1. BaCaHf2O6 in Pmm2: DFT (PBEsol) lattice parameter a 4.115 Å, unit-cell edge length b 5.822 Å, lattice constant c 5.898 Å, calculated density 7.407 g/cc, average nearest-neighbor distance 2.153 Å, minimum first-shell coordination distance d_min of Ba 2.846 Å
2. Gd3O4Br in Cmcm: PBE+U lattice parameter a 4.149 Å, unit-cell edge length b 12.02 Å, lattice constant c 11.92 Å
3. Ta2W3 in Fmmm, ε_[100] = -1%, uniaxial: DFT (PBEsol) lattice parameter a 3.148 Å, unit-cell edge length b 4.572 Å, lattice constant c 22.69 Å, calculated density 18.58 g/cc, average nearest-neighbor distance 2.729 Å, minimum first-shell coordination distance d_min of Ta 2.770 Å
4. CoNi7Al8 in Pmmm, (001) biaxial strain, ε = -1%: DFT (PBE) lattice parameter a 2.883 Å, unit-cell edge length b 5.674 Å, lattice constant c 11.72 Å, calculated density 5.940 g/cc, average nearest-neighbor distance 2.493 Å, minimum first-shell coordination distance d_min of Ni 2.492 Å
5. Ga5PAs4 in I-4, (001) biaxial strain, ε = -0.75%: DFT (PBE) lattice parameter a 8.941 Å, lattice constant c 5.733 Å, calculated density 4.922 g/cc, average nearest-neighbor distance 2.434 Å, minimum first-shell coordination distance d_min of As 2.473 Å, d_max from As to its first coordination shell 2.481 Å
6. LaMn4Sn2 in I4/mcm: DFT (PBE) lattice parameter a 8.093 Å, lattice constant c 7.820 Å
7. Mo2Se3Te in P3m1: PBE+D3(BJ) lattice parameter a 3.328 Å, lattice constant c 12.95 Å, calculated density 7.441 g/cc, average nearest-neighbor distance 2.560 Å
8. Hf2TiSe6, atomically thin sheet, uniaxially strained by -1% along a shortest lattice vector: r2SCAN meta-GGA lattice parameter a 3.671 Å, unit-cell edge length b 19.28 Å, average nearest-neighbor distance 2.611 Å, thickness d from the bottommost to the topmost atom 3.158 Å, minimum first-shell coordination distance d_min of Hf 2.645 Å, d_max from Hf to its first coordination shell 2.685 Å
9. ZrVSiGe in Pmm2, (001) biaxial strain, ε = -2.4%: DFT (PBEsol) lattice parameter a 3.412 Å, unit-cell edge length b 3.833 Å, lattice constant c 4.818 Å, calculated density 6.401 g/cc, average nearest-neighbor distance 2.597 Å, minimum first-shell coordination distance d_min of Ge 2.584 Å
10. Hg6Si2O7, atomically thin sheet, uniaxially strained by +2.4% along a shortest lattice vector: DFT (PBE) lattice parameter a 5.884 Å, unit-cell edge length b 9.665 Å, average nearest-neighbor distance 1.839 Å, thickness d from the bottommost to the topmost atom 4.409 Å, minimum first-shell coordination distance d_min of Hg 2.113 Å, d_max from Hg to its first coordination shell 2.148 Å
11. α-Sr3P2O8, (0001) biaxial strain, ε = -0.8%: DFT-LDA lattice parameter a 5.264 Å, lattice constant c 19.60 Å, calculated density 4.796 g/cc, average nearest-neighbor distance 1.750 Å, minimum first-shell coordination distance d_min of Sr 2.408 Å, d_max from Sr to its first coordination shell 2.685 Å; vs expt.: unstrained Sr3P2O8 (rhombohedral, R-3m): a = 5.389, c = 19.79 Å (hexagonal axes); unstrained Sr3P2O8 (trigonal, R-3m): density 4.53 g/cm³
12. Sn3S5Se in P3m1, (0001) biaxial strain, ε = +1.5%: PBE+D3(BJ) lattice parameter a 3.752 Å, lattice constant c 17.25 Å, calculated density 4.702 g/cc, average nearest-neighbor distance 2.617 Å, minimum first-shell coordination distance d_min of Sn 2.604 Å, d_max from Sn to its first coordination shell 2.701 Å
13. ZrTiO4 (zirconium titanate) in I-4m2, ε_[001] = +1.5%, uniaxial: DFT (PBE) lattice parameter a 3.900 Å, lattice constant c 10.42 Å, calculated density 4.256 g/cc, average nearest-neighbor distance 2.003 Å, minimum first-shell coordination distance d_min of Ti 1.991 Å, d_max from Ti to its first coordination shell 2.000 Å; vs expt.: unstrained ZrTiO4 (orthorhombic, Pbcn): density 5.15 g/cm³ (theoretical density from unit cell)
14. WMo3S3Te5 in Pm, 1 GPa: rev-vdW-DF2 lattice parameter a 5.807 Å, unit-cell edge length b 3.379 Å, lattice constant c 13.71 Å, calculated density 7.451 g/cc, average nearest-neighbor distance 2.538 Å, minimum first-shell coordination distance d_min of Te 2.709 Å
15. CdTe (cadmium(II) telluride): DFT (PBE) lattice parameter a 6.595 Å, calculated density 5.557 g/cc, average nearest-neighbor distance 2.856 Å; vs expt.: a = 6.481 Å (zincblende, 300 K), density 5.87 g/cm³ (cubic, 300 K)
16. CaPb2V2O7 in Cmc21: PBE+U lattice parameter a 21.56 Å, unit-cell edge length b 5.497 Å, lattice constant c 5.598 Å
17. Ga2AsP in P21/m: DFT (PBE) lattice parameter a 8.024 Å, unit-cell edge length b 3.978 Å, lattice constant c 11.28 Å, calculated density 4.525 g/cc, average nearest-neighbor distance 2.392 Å, interaxial angle β in the conventional cell 90.65 degrees
18. β1-trinickel silicide, 5 GPa: DFT (PBEsol) lattice parameter a 3.438 Å, calculated density 8.343 g/cc, average nearest-neighbor distance 2.431 Å, minimum first-shell coordination distance d_min of Si 2.431 Å, d_max from Si to its first coordination shell 2.431 Å, volume change -1.981 %; vs expt.: Ni3Si (cubic, Pm-3m) at ambient pressure: density 7.87 g/cm³ (calculated from X-ray lattice constants); Ni3Si (Pm-3m) at ambient pressure: a = 3.504 Å
19. Ti3CN2 in P-3m1, +1.5% biaxial strain in the (11-20) plane: DFT (PBE) lattice parameter a 3.052 Å, lattice constant c 7.516 Å, calculated density 5.088 g/cc, average nearest-neighbor distance 2.134 Å, minimum first-shell coordination distance d_min of N 2.129 Å, d_max from N to its first coordination shell 2.200 Å
20. Na4SnO4 (sodium orthostannate) in P-1, ε_[001] = -3%, uniaxial: DFT (PBEsol) lattice parameter a 5.921 Å, unit-cell edge length b 5.929 Å, lattice constant c 8.582 Å, calculated density 3.424 g/cc, average nearest-neighbor distance 2.124 Å, minimum first-shell coordination distance d_min of Na 2.272 Å
21. AgAuCd2Sb2 in R3m: DFT (PBE) lattice parameter a 4.723 Å, lattice constant c 23.12 Å, calculated density 8.624 g/cc, average nearest-neighbor distance 2.888 Å
22. ThCr2Si2-type LaPd2As2: DFT (PBE) lattice parameter a 4.345 Å, lattice constant c 10.54 Å, calculated density 8.373 g/cc, average nearest-neighbor distance 2.709 Å
23. BaSrTi2O6 (BST 50/50) in P4/mmm: r2SCAN meta-GGA lattice parameter a 3.956 Å, lattice constant c 7.909 Å, calculated density 5.589 g/cc, average nearest-neighbor distance 2.130 Å
24. AlBNP in Pmm2: r²SCAN+rVV10 lattice parameter a 3.222 Å, unit-cell edge length b 7.201 Å, lattice constant c 5.643 Å, calculated density 2.100 g/cc, average nearest-neighbor distance 1.758 Å